First-principles data

[DFT (PBEsol)] CSi2O6 (C2): lowest optical phonon at the zone centre (negative if imaginary) = 128.0 cm⁻¹, mean electronic relative permittivity = 2.792, long-wavelength refractive index (mean over directions) = 1.671
[DFT (PBEsol)] tetragonal barium peroxide: calculated smallest direct gap = 2.093 eV
[optB88-vdW] RuTiO4 (Cmmm), on the lattice of ZrTiO4: density of states within about 0.2 eV of the Fermi level = 0.634 states/eV per atom, largest spin moment on one atom = 0.000 μB
[CHGNet 0.3.0+D3(BJ) (machine-learned potential)] silica (C2), -2% biaxial strain in the (001) plane: volume = 16.6 Å³ per atom [expt.: unstrained SiO2 (P3221): volume 12.54 Å³/atom (diffraction)]